First-principles data

Crystal, Space group, System, observed, Method, Remark, Result
NbLaO4, "I41/a, No. 88", "(001) face, 8.6 Å thick", -, GGA-PBEsol, -, mean distance to the nearest neighbour 1.951 Å; distance between the film's outermost nuclei 7.478 Å; shortest distance between two atoms 1.823 Å
fcc Ag, -, "(110) face, 7.1 Å thick", -, SCC-DFTB (tight binding), -, density of states within about 0.2 eV of the Fermi level 0.327 states/eV per atom
GaBP2, "P3m1, No. 156", "(11-20) face, 8.8 Å thick", -, WC, doubtful: it includes the strain energy of another functional's geometry, surface energy 0.6 J/m²
ε-GaTe, -, -, "GaTe (P63/mmc): smallest direct gap = 1.45 eV (film, optical transmission)", PBEsol+D3, -, theoretical smallest direct gap 0.393 eV
Zr2CN, "R-3m, No. 166", "boron on the carbon site, dopant: B, 25%", -, GGA-PBE, -, density of states within about 0.4 eV of the Fermi level 0.249 states/eV per atom
BiSbS3, P21/m, "sheet, 1 layer", -, PBE+D3(BJ), -, cleavage energy 0.3 J/m²
TiSnSr2O6, "P4/mmm, No. 123", -, -, rigid-ion Morse (force field), -, volume 13 Å³ per atom
BiSbSeTe2, R3m, -, -, PBE0@PBE, -, theoretical band gap 0.9 eV
La2C2IBr, -, "neutral lanthanum monovacancy (5-fold site) in a sheet, 24-site supercell", -, LDA, -, density of states within about 0.4 eV of the Fermi level 0.261 states/eV per atom
Ga4Ru3, "C2/m, No. 12", -, -, GGA-PBEsol, -, volume 16 Å³ per atom
K2SbNbO6, "Pmm2, No. 25", "barium on the potassium site, sublattice concentration 1/8", -, r²SCAN, -, lattice constant a 4.011 Å; lattice constant b 8.022 Å; lattice constant c 4.048 Å; mean distance from the doped site to its 12 nearest neighbours 2.823 Å; change in volume per atom 2.982 %
GeSnO4, "Cmmm, No. 65", "(010) face, 10.0 Å thick", -, HSE06@PBE, -, electron affinity 6.3 eV
Hf3N4, I41/amd, "Bi substituting for Hf (4-fold site), 1 in 12", -, HSEsol, doubtful, net spin moment of the cell 0.500 μB; largest spin moment on one atom 0.066 μB
WGeSi, "I4mm, No. 107", "gallium on the germanium site, sublattice concentration 1/9", -, GGA-PBEsol, -, density of states within about 0.4 eV of the Fermi level 0.225 states/eV per atom
Al2InPAs2, "Cm, No. 8", "(010) face, 4.1 Å thick", -, GGA-PBEsol, -, mean distance to the nearest neighbour 2.380 Å; distance between the film's outermost nuclei 2.671 Å; shortest distance between two atoms 2.296 Å
Hf5NbC6, P-3m1, "Sn substituting for Nb, 1 in 4", -, r²SCAN+D3(BJ), -, substitution energy 5.4 eV
TiHfN, "Cmmm, No. 65", -, -, GGA-PBEsol, without LO-TO splitting, highest zone-center phonon 618 cm⁻¹
scheelite ZrGeO4, -, "(001) face, 13.2 Å thick", -, PET-OMat-S+D3(BJ) (machine-learned potential), -, surface energy 1.2 J/m²
GaAlAg2Se4, "I-4, No. 82", -, -, r²SCAN, -, volume 25 Å³ per atom
BiKO3, "R-3, No. 148", -, -, MACE-MPA-0 (machine-learned potential), -, shear modulus (Hill average) 20.75 GPa; Young's modulus (Hill average) 54.02 GPa; elastic constant C11 95.30 GPa; elastic constant C12 47.23 GPa; elastic constant C13 16.73 GPa; elastic constant C33 70.58 GPa
CoTa2, "I4/mcm, No. 140", "(101) face, 7.6 Å thick", -, GGA-PBEsol, -, surface energy 3.1 J/m²
A15 Nb3Ge, Pm-3n, -, -, SCAN, -, density of states within about 0.4 eV of the Fermi level 1.003 states/eV per atom
Ta2NbN3, P3, "W substituting for Nb (3-fold site), 1 in 6", -, GGA-PBEsol, -, density of states within about 0.4 eV of the Fermi level 0.155 states/eV per atom
InAlYN3, "P3m1, No. 156", "(11-20) face, 6.5 Å thick", -, GGA-PBE, -, electron affinity 3.6 eV
PtNiAl2, P21, "(100) surface, 9.5 Å film", -, GGA-PBEsol, -, density of states within about 0.2 eV of the Fermi level 0.334 states/eV per atom
Ga2PAs, P3m1, -, "GaP0.5As0.5 (alloy, F-43m): band gap = 2.05 eV", GGA-PBE, -, theoretical band gap 0.7 eV
LuYF6, "P2/m, No. 10", "neutral yttrium monovacancy, relative to the pure elements, supercell of 32 atoms", -, SevenNet-l3i5 (machine-learned potential), -, formation energy 18.2 eV
Ag2S, "Cmcm, No. 63", "(100) face, 7.0 Å thick", -, GGA-PBE, -, ionization energy 5.0 eV
GaAl3O6, "R3, No. 146", "neutral aluminum monovacancy (site 1 of 3), 40-site supercell", -, GGA-PBEsol, -, net spin moment of the cell 3 μB; largest spin moment on one atom 0.345 μB
3R-Nb2CS2, -, "ultrathin sheet, layer count 3", -, PBE+D3(BJ), -, mean distance to the nearest neighbour 2.327 Å; height between the outermost atoms 22.38 Å; mean spacing of the layers 8.364 Å
B20 NiSi, -, "(001) face, 8.9 Å thick", -, GGA-PBEsol, -, mean distance to the nearest neighbour 2.313 Å; distance between the film's outermost nuclei 7.651 Å; shortest distance between two atoms 2.259 Å
Nb3TaO8, "Pmmm, No. 47", -, -, LAK, -, density of states within about 0.4 eV of the Fermi level 0.406 states/eV per atom